Computed values

According to revTPSS, Ni6AlSe2 (I4mm) (remark: doubtful: it includes the strain energy of another functional's geometry) has a ΔE_f of -0.33 eV per atom.
According to r2SCAN+D3(BJ), C18H16S2 (P2_1/c) (P = 4.5 GPa) has a volume per atom of 8.1 Å³/atom. As measured, C18H16S2 (P21/c) at ambient pressure has a volume of 10.58 Å³/atom (300 K, diffraction).
At the r2SCAN meta-GGA level, Cu3Ni2 (P-3m1) shows a density of states within about 0.2 eV of the Fermi energy of 1.035 states/eV per atom.
At the DFT-LDA level, double perovskite Ba2YSbO6 (Fm-3m) shows a theoretical band gap of 3.89 eV.
At the r2SCAN+SOC level, Ni5GaP (P4/mmm) shows a volume per atom of 11.3 Å³/atom.
According to r2SCAN meta-GGA, Y2Fe2In (Cmmm) (+1.6% biaxial strain in the (010) plane, other dimensions held) has a density of states within about 0.2 eV of the Fermi energy of 0.807 states/eV per atom, a strain energy E_s of 6.495 meV per atom and a mean in-plane normal stress in the tension-positive convention of 3.043 GPa.
According to r2SCAN+SOC, KOsF6 (R-3) has a maximum local spin moment of 2.216 μ_B and a largest single-atom μ_orb (magnitude) of 0.097 μ_B.
According to r2SCAN+rVV10, La2PbI2 (R-3m) (+0.5% biaxial strain in the (001) plane) has a volume per atom of 40.8 Å³/atom.
At the DFT (PBEsol) level, Cd5S3Te2 (Imm2) (biaxial ε_∥ = +0.75%, (010) plane) shows a strain energy E_s of 0.601 meV per atom and a mean in-plane normal stress in the tension-positive convention of 0.590 GPa.
At the r2SCAN meta-GGA level, LiAgGaBO4 (I-4) shows a volume per atom of 10.1 Å³/atom.
At the DFT (PBEsol) level, Pt3CuNiAl3 (I4mm) (biaxial ε_∥ = -1%, (100) plane) shows a volume per atom of 13.7 Å³/atom.
According to r2SCAN meta-GGA, Ba3As2Sb (P-62m) has a theoretical density of 4.866 g cm⁻³, an average nearest-neighbor distance of 3.036 Å, a unit-cell edge length a of 8.972 Å, a cell parameter along the c axis of 6.693 Å and an average Sb-site bond length (first coordination sphere) of 2.829 Å.
At the HSE06+D3 level, Na2Bi2O2SSe (P4mm) shows a theoretical minimum direct band gap of 2.241 eV.
According to DFT-LDA, TiCoGe (P-62m) (P = 2.5 GPa) has a net magnetic moment μ of 0.00 μB per atom.
At the r2SCAN+rVV10 level, SnSe (Imm2) shows a ΔE_f of -0.43 eV per atom. Measurements on SnSe (Pnma) find a formation enthalpy of -89.96 kJ/mol.
According to TASK, Ta5W4Mo (P4/mmm) (-3% uniaxial strain along [110]) has a density of states within about 0.2 eV of the Fermi energy of 0.610 states/eV per atom.